Computed values

AuGaAl (space group R-3m, no. 166), point defect Pt_{Au}, site fraction 1/8 by DFT (PBEsol) → lattice constant a 4.260 Å, mean distance from the doped site to its 8 nearest neighbours 2.553 Å, change in volume per atom -0.681 %
α-AgAlO2 by DFT (PBE) → lattice constant a 2.923 Å, lattice constant c 18.55 Å, density 6.056 g/cm³, mean distance to the nearest neighbour 1.989 Å, shortest distance between two atoms 1.944 Å; vs lab value: a = 2.887, c = 18.316 Å (3-layer polytype, powder XRD)
Ga2Al2P3As (space group Amm2, no. 38) by DFT (PBEsol) → lattice constant a 3.897 Å, lattice constant b 7.792 Å, lattice constant c 11.01 Å
AlB4Sb5 (space group Cm, no. 8), point defect S_{Sb} (site 2 of 5), site fraction 1/15 by DFT (PBE) → lattice constant a 6.684 Å, lattice constant b 3.782 Å, lattice constant c 16.05 Å, mean distance from the doped site to its 4 nearest neighbours 2.275 Å, change in volume per atom -1.327 %
TaC (space group I4/mmm), B substituting for C, under -2% of biaxial strain in the (001) plane, 1 in 16 by DFT (PBE) → lattice constant a 3.103 Å, lattice constant c 4.520 Å, mean distance from the doped site to its 6 nearest neighbours 2.222 Å, change in volume per atom 0.346 %
MgNi4S8 (space group R-3m, no. 166), point defect Zn_{Ni} (site 2 of 2), site fraction 1/8 by DFT (PBE) → lattice constant a 6.810 Å, lattice constant c 18.09 Å, mean distance from the doped site to its 6 nearest neighbours 2.436 Å, change in volume per atom 2.496 %
ordered Mg0.2Zn0.8O (space group Imm2, no. 44) by r2SCAN meta-GGA → lattice constant a 3.226 Å, lattice constant b 16.10 Å, lattice constant c 4.542 Å, density 5.149 g/cm³, mean distance to the nearest neighbour 1.967 Å, mean distance from O to its 4 nearest neighbours 1.972 Å
ordered Cd0.75Zn0.25Se (space group P-43m, no. 215) by r2SCAN meta-GGA → lattice constant a 6.018 Å
AlBP2 (space group R3m) by DFT (PBEsol) → lattice constant a 3.507 Å, lattice constant c 17.88 Å
InGa2AlP4 (space group P-4m2, no. 115), point defect O_{P} (next to 2 Al and 2 Ga), site fraction 1/16 by DFT (PBEsol) → lattice constant a 3.899 Å, lattice constant c 11.01 Å, mean distance from the doped site to its 4 nearest neighbours 2.175 Å, change in volume per atom -2.337 %
In6N2As3Sb (space group P3m1) by DFT-LDA → lattice constant a 4.025 Å, lattice constant c 20.37 Å
MoSTe (space group P-3m1, no. 164), point defect Se_{S}, site fraction 1/8 by PBE+D3(BJ) → lattice constant a 3.322 Å, lattice constant c 12.96 Å, mean distance from the doped site to its 3 nearest neighbours 2.540 Å, change in volume per atom 0.835 %
ordered Ga0.75Al0.25P (space group Amm2, no. 38), point defect Pb_{Ga} (site 2 of 2), site fraction 1/12 by DFT (PBE) → lattice constant a 3.930 Å, lattice constant b 7.861 Å, lattice constant c 11.12 Å, mean distance from the doped site to its 4 nearest neighbours 2.682 Å, change in volume per atom 2.824 %
MgO, (110) film, about 14 Å thick by DFT (PBE) → lattice constant a 3.009 Å, lattice constant b 4.256 Å, mean distance to the nearest neighbour 2.075 Å, height between the outermost atoms 11.92 Å
WSSe (space group P-6m2), As substituting for S, 1 in 8 by PBE+D3(BJ) → lattice constant a 3.232 Å, lattice constant c 12.33 Å, mean distance from the doped site to its 3 nearest neighbours 2.543 Å, change in volume per atom -0.025 %
CoNi2Si6 (space group P-3m1, no. 164), point defect Mn_{Co}, site fraction 1/4 by DFT (PBE) → lattice constant a 3.822 Å, lattice constant c 9.366 Å, mean distance from the doped site to its 8 nearest neighbours 2.318 Å, change in volume per atom 0.440 %